{"formula": "CaPbZr2O6", "sg": "Pmm2", "xc": "DFT (PBEsol)", "calculated VBM–CBM gap [eV]": 3.25}
{"formula": "ordered ZnS0.5Se0.5", "sg": "R-3m", "xc": "WC", "cell volume per atom [Å³ per atom]": 17.1}
{"formula": "scheelite-type thorium orthogermanate", "case": "under biaxial strain of +0.75% in the (001) plane", "xc": "PET-OMat-S (machine-learned potential)", "cell volume per atom [Å³ per atom]": 13.1, "lab value": "unstrained ThGeO4 (I41/amd): volume 14.24 Å³/atom (diffraction)"}
{"formula": "aluminium tantalate", "sg": "C2/m", "case": "under biaxial strain of -1.2% in the (001) plane", "xc": "DFT (PBEsol)", "cell volume per atom [Å³ per atom]": 11.6, "lab value": "unstrained AlTaO4 (C2/m): volume 11.73 Å³/atom (diffraction)"}
{"formula": "TiCO4", "sg": "P6_3mc", "xc": "MACE-MPA-0+D3(BJ) (machine-learned potential)", "formation energy per atom [eV/atom]": -2.03}
{"formula": "Fe5Rh4Ni", "sg": "P4/m", "xc": "MACE-MPA-0 (machine-learned potential)", "cell volume per atom [Å³ per atom]": 13.3}
{"formula": "Zr3TiS5Se3", "sg": "P3m1", "xc": "DFT-LDA", "calculated minimum direct band gap [eV]": 0.225}
{"formula": "ordered Mg0.75Hg0.25S0.5Se0.5", "sg": "Cm", "xc": "PET-OMat-S (machine-learned potential)", "remark": "without LO-TO splitting", "ω_max(Γ) [cm^-1]": 314}
{"formula": "Ba3Mg2Hf3As10", "sg": "Amm2", "xc": "DFT (PBE)", "near-Fermi-level density of states (DOS, window half-width ≈ 0.4 eV) [states/eV per atom]": 0.330}
{"formula": "FeNi2", "sg": "I4/mmm", "xc": "DFT (PBEsol)", "cell volume per atom [Å³ per atom]": 10.6}
{"formula": "MoSSe", "case": "sheet", "xc": "PET-OMAD-S (machine-learned potential)", "mean in-plane stiffness (2D Young's modulus) [N/m]": 112.2}
{"formula": "NbMoN2", "sg": "P3m1", "xc": "PET-MAD-S 1.6 (machine-learned potential)", "cell volume per atom [Å³ per atom]": 12.5}
{"formula": "Sn3In", "sg": "Pm-3m", "xc": "r2SCAN+rVV10", "remark": "doubtful", "near-Fermi-level density of states (DOS, window half-width ≈ 0.2 eV) [states/eV per atom]": 0.661, "Fermi velocity averaged over the Fermi surface [10⁵ m/s]": 7.669}
{"formula": "YPtBi", "sg": "F-43m", "xc": "DFT (PBE)", "lowest zone-centre optic mode frequency (negative when imaginary) [cm^-1]": 108.4}
{"formula": "Ca2ZrRuO6", "sg": "P4/mmm", "xc": "SevenNet-0 (machine-learned potential)", "remark": "not the ground state", "formation energy per atom [eV/atom]": -2.37}
{"formula": "ZrSi5Ge5C", "sg": "Cm", "xc": "DFT-LDA", "remark": "doubtful: it includes the strain energy of another functional's geometry", "formation energy per atom [eV/atom]": 0.07}
{"formula": "CrFeNiZn", "sg": "P4mm", "xc": "DFT (PBEsol)", "formation energy per atom [eV/atom]": 0.26}
{"formula": "In6GaPAs6", "sg": "Imm2", "xc": "SevenNet-0+D3(BJ) (machine-learned potential)", "lowest zone-centre optic mode frequency (negative when imaginary) [cm^-1]": 29.15}
{"formula": "MoAl", "sg": "R-3m", "xc": "PW91", "near-Fermi-level density of states (DOS, window half-width ≈ 0.2 eV) [states/eV per atom]": 0.666, "Fermi velocity averaged over the Fermi surface [10⁵ m/s]": 5.624}
{"formula": "Ca2TiSiO6", "sg": "P4/mmm", "xc": "rigid-ion Morse (force field)", "bulk modulus B_0 [GPa]": 199, "lab value": "Ca2TiSiO6 (Fm-3m): bulk modulus 188 GPa (ultrasonic interferometry)"}
{"formula": "ordered PbHf0.5Ti0.5O3", "sg": "P4mm", "case": "under biaxial strain of +0.75% in the (100) plane", "xc": "MACE-MPA-0 (machine-learned potential)", "energy difference ΔE with respect to the unstrained lattice [meV per atom]": 0.965, "avg. in-plane stress (+ = tension) [GPa]": 1.455}
{"formula": "zinc-blende VN", "sg": "F-43m", "xc": "GFN1-xTB (tight binding)", "energy difference ΔE vs. the rock salt (B1) structure [meV per atom]": 399.6}
{"formula": "SnC3O8", "sg": "C2", "xc": "DFT (PBE)", "calculated minimum direct band gap [eV]": 2.949}
{"formula": "Sn5MgO6", "sg": "P4mm", "case": "under biaxial strain of -0.8% in the (001) plane", "xc": "r2SCAN+D3(BJ)", "calculated minimum direct band gap [eV]": 1.623}
{"formula": "HfZrO4", "sg": "C2/m", "case": "on the lattice of HfTiO4", "xc": "DFT (PBE)", "remark": "doubtful", "conduction-band effective mass [mₑ]": 1.63}
{"formula": "InGa5N6", "sg": "R3", "case": "under biaxial strain of -0.8% in the (11-20) plane", "xc": "rev-vdW-DF2", "calculated VBM–CBM gap [eV]": 1.15}
{"formula": "β-silver(I) telluride", "sg": "P2_1/c", "xc": "DFT (PBEsol)", "remark": "doubtful", "near-Fermi-level density of states (DOS, window half-width ≈ 0.4 eV) [states/eV per atom]": 0.088}
{"formula": "Sn3CdO4", "sg": "C2/m", "case": "+3.6% biaxial strain in the (001) plane, other dimensions held", "xc": "rev-vdW-DF2", "mean NN distance [Å]": 2.187, "smallest first-neighbour distance of tin [Å]": 2.147, "largest Sn–ligand distance in the first coordination shell [Å]": 2.514}
{"formula": "ordered Cd0.5Zn0.5S0.5Se0.5", "sg": "P3m1", "case": "under biaxial strain of -0.5% in the (0001) plane", "xc": "DFT (PBE)", "lattice constant a [Å]": 4.099, "cell parameter along the c axis [Å]": 6.783, "density [g cm⁻³]": 4.859, "mean NN distance [Å]": 2.438, "smallest first-neighbour distance of cadmium [Å]": 2.545, "largest Cd–ligand distance in the first coordination shell [Å]": 2.674}
{"formula": "ordered Ga0.625Al0.375S", "sg": "P3m1", "case": "cell parameters taken from Ga5Al3Se8", "xc": "PBE+D3(BJ)", "harmonic mean of the directional hole effective masses [mₑ]": 1.201}
{"formula": "Ba2PbZrO6", "sg": "P4/mmm", "xc": "MACE-MPA-0 (machine-learned potential)", "cell volume per atom [Å³ per atom]": 15.9}
{"formula": "W5Mo3", "sg": "P2", "case": "at 4 GPa", "xc": "r2SCAN meta-GGA", "calculated VBM–CBM gap [eV]": 0.00}